Simulation summary

trigonal Co3Pt4Cu5 (P3m1), under uniaxial strain of -0.75% in the [11-20] direction; PET-OMat-S (machine-learned potential); atomic volume: 13.1 Å³/atom
triclinic C4H5BrN2O (P-1), (001) biaxial strain, ε = -3%; rVV10; atomic volume: 10.6 Å³/atom; vs experiment: unstrained C4H5BrN2O (P-1): volume 11.53 Å³/atom (293 K, diffraction)
rocksaline MgMoN2, under uniaxial strain of +0.5% in the [11-20] direction; DFT-LDA; atomic volume: 9.4 Å³/atom; vs experiment: unstrained MgMoN2 (P63/mmc): volume 9.68 Å³/atom (298 K, diffraction)
Ir4Cd3Si (I4/mmm); DFT (PBEsol); atomic volume: 15.3 Å³/atom
tetragonal NaReO4 (I41/amd); MACE-MPA-0 (machine-learned potential); atomic volume: 17.5 Å³/atom
rhombohedral In7N2P2Sb3 (R3m); DFT (PBEsol); atomic volume: 25.9 Å³/atom
rhombohedral Al6O (R-3m); DFT (PBEsol); atomic volume: 21.4 Å³/atom
tetragonal ZrTi2Pd5 (I4/mmm); PET-OMAD-S (machine-learned potential); atomic volume: 15.8 Å³/atom
orthorhombic PtAlO4 (Pmmm); PET-OMAD-S (machine-learned potential); atomic volume: 10.0 Å³/atom
monoclinic C4HN5 (P21/c), (010) biaxial strain, ε = +1.6%; r2SCAN+rVV10; atomic volume: 12.2 Å³/atom; vs experiment: unstrained C4HN5 (P21/c): volume 12.72 Å³/atom (200 K, diffraction)
monoclinic Cd2Zn4STe2Se3 (Cm), (001) biaxial strain, ε = -3%; hybrid DFT (HSE06); atomic volume: 25.3 Å³/atom
Y3ZnN (P4/mmm); WC; atomic volume: 20.2 Å³/atom
AgAuB2S4 (I-4); DFT (r2SCAN); atomic volume: 16.0 Å³/atom
orthorhombic MnFe8Pd3 (Pmmm); DFT (r2SCAN); atomic volume: 13.1 Å³/atom
rhombohedral Bi2Se3 (R-3m), under uniaxial strain of +3% in the [1-100] direction; GFN1-xTB (tight binding); atomic volume: 25.9 Å³/atom; vs experiment: unstrained Bi2Se3 (R-3m): volume 28.38 Å³/atom (diffraction)
orthorhombic Sb2Ga3As5 (Imm2); PET-OMat-S+D3(BJ) (machine-learned potential); atomic volume: 26.3 Å³/atom
MoPtSi (Cmmm); SevenNet-l3i5 (machine-learned potential) (remark: doubtful: it relaxed to a cell whose proportions differ from the given one's by over 8%); atomic volume: 14.6 Å³/atom
ScSe3 (Cmcm), +1.2% uniaxial strain along [010]; r2SCAN+D3(BJ); atomic volume: 21.2 Å³/atom
eta2-AlCu (C2/m); BLYP; atomic volume: 14.7 Å³/atom; vs experiment: volume 14.03 Å³/atom (diffraction)
tetragonal ZrSnO4 (I41md); rigid-ion Morse (force field); atomic volume: 12.4 Å³/atom
monoclinic Cd4Mg6TeS3Se6 (Pm); DFT (PBEsol); atomic volume: 26.5 Å³/atom
Ti2CuAl (Pmmm), -1.5% biaxial strain in the (001) plane; DFT (r2SCAN); atomic volume: 14.8 Å³/atom
monoclinic Ni4Mo3WS16 (C2); BEEF-vdW; atomic volume: 17.0 Å³/atom
rhombohedral ZnGeS3 (R-3); DFT (r2SCAN); atomic volume: 19.7 Å³/atom